Simulation summary

trirutile CoTa₂O₆ / revPBE+D3 (remark: D3 may have made this false) / spin moment of Co: 2.49 μB
BaCoF₄ (space group Cmc2₁) / DFT-LDA / spin moment of Co: 2.38 μB [lab value: ordered moment = 3.4 μB (for Co, 4.7 K)]
pyrite CoS₂ / GGA-PBEsol / spin moment of Co: 0.75 μB [lab value: ordered moment = 0.85 μB (for Co, neutron diffraction)]
Co2MnSn (space group Fm-3m) / vdW-DF-cx / spin moment of Co: 0.99 μB / spin moment of Mn: 3.11 μB [lab value: ordered moment = 0.75 μB (L2_1, for Co), ordered moment = 3.6 μB (L2_1, for Mn)]
Co2FeSi (space group Fm-3m) / revPBE+D3 / spin moment of Co: 1.35 μB / spin moment of Fe: 2.73 μB [lab value: ordered moment = 1.2 μB (L2_1 full Heusler, for Co, 300 K, XMCD at L2), ordered moment = 2.6 μB (L2_1 full Heusler, for Fe, 300 K, XMCD at L2)]
CoF2 (space group P42/mnm) / r2SCAN+D3 (remark: D3 may have made this false) / spin moment of Co: 2.59 μB [lab value: ordered moment = 2.57 μB (rutile, powder, for Co, neutron diffraction)]
Co₃Al₂Si₃O₁₂ (space group Ia3̄d) / r²SCAN / spin moment of Co: 2.64 μB
full-Heusler Co₂TiSn / B3LYP / spin moment of Co: 1.45 μB / spin moment of Ti: 0.50 μB [lab value: ordered moment = 1.03 μB (for Co, Moment per Co)]
CsCl-type CoAl / r2SCAN+D4 / spin moment of Co: 0.56 μB
cubic perovskite RbCoF₃ / B3LYP / spin moment of Co: 2.65 μB [lab value: RbCoF3 (phase not stated): ordered moment = 3 μB (for Co, 4.2 K)]
linnaeite (Co₃S₄) / r2SCAN-L / spin moment of Co: 1.78 μB
CdI2-type CoBr₂ / vdW-DF2 / spin moment of Co: 2.46 μB [lab value: ordered moment = 2.8 μB (hexagonal, for Co, neutron diffraction)]
spherocobaltite (CoCO₃) / PBE0 / spin moment of Co: 2.66 μB
brownmillerite Sr₂Co₂O₅ (space group Ima2) / vdW-DF3-opt2 / spin moment of Co: 2.43 μB / spin moment of O: 0.35 μB [lab value: ordered moment = 3.12 μB (for Co, give or take 0.13, the larger of two, on the octahedral site, at 10 K, by neutron diffraction, on a powder)]
Co2MnGe (space group Fm-3m) / MS2 / spin moment of Co: 1.04 μB / spin moment of Mn: 2.97 μB [lab value: ordered moment = 0.93 μB (for Co, XMCD), ordered moment = 3.6 μB (L21, for Mn)]
CoB (space group Pnma) / B3LYP / spin moment of Co: 0.00 μB
Heusler Co2MnSi (space group Fm-3m) / LAK / spin moment of Co: 1.14 μB / spin moment of Mn: 3.20 μB [lab value: ordered moment = 0.75 μB (Heusler, for Co), ordered moment = 3.6 μB (L21, for Mn)]
Na₇Co₂O₆ (space group C2/c) / revPBE+D3 / spin moment of Co: 2.35 μB / spin moment of O: 0.26 μB
L12-ordered CoPt₃ / HSEsol / spin moment of Co: 2.48 μB / spin moment of Pt: 0.32 μB [lab value: ordered moment = 1.64 μB (Cu3Au type, for Co, atomically ordered), ordered moment = 0.26 μB (for Pt, polarized neutron diffraction)]
pyrite-type CoSe₂ / rVV10 / spin moment of Co: 0.90 μB
CoPS₃ (space group C2/m) / r2SCAN0 / spin moment of Co: 2.67 μB [lab value: ordered moment = 3.5 μB (monoclinic layered, single crystal, for Co, 10 K, single-crystal neutron diffraction)]
hcp Co (space group P6₃/mmc) / revPBE+D3 / spin moment of Co: 1.67 μB [lab value: ordered moment = 1.71 μB (powder, for Co)]
alpha-CoI₂ (space group P3̄m1) / LAK / spin moment of Co: 2.56 μB
double perovskite Ba₂CoWO₆ / PBE0 / spin moment of Co: 2.67 μB [lab value: ordered moment = 2 μB (for Co, at 2 K, by neutron diffraction, on a powder)]
Co₂Al₅ (space group P6₃/mmc) / revTPSS / spin moment of Co: 0.00 μB
CoFe₂O₄ (space group Imma) / HSE06+D3 (remark: D3 may have made this false) / spin moment of Co: 2.57 μB / spin moment of Fe: 3.99 μB
trirutile CoSb₂O₆ / GGA-PBEsol / spin moment of Co: 2.45 μB [lab value: ordered moment = 3.3 μB (powder, for Co, neutron diffraction)]
perovskite KCoF3 (space group Pm-3m) / r2SCAN+D4 / spin moment of Co: 2.58 μB [lab value: ordered moment = 3.3 μB (perovskite, for Co)]
C15 TaCo₂ (space group Fd3̄m) / HSE06+D3 / spin moment of Co: 1.88 μB
CdCl2-type CoCl2 (space group R-3m) / revPBE (remark: it relaxed far from the starting structure) / spin moment of Co: 2.54 μB [lab value: ordered moment = 3.15 μB (for Co, 4.2 K)]
Co₂B (space group I4/mcm) / HSE06+D3 / spin moment of Co: 1.80 μB [lab value: ordered moment = 0.76 μB (tetragonal I4/mcm, for Co, magnetization)]
full-Heusler Co₂VGa / RPBE / spin moment of Co: 0.98 μB / spin moment of V: 0.14 μB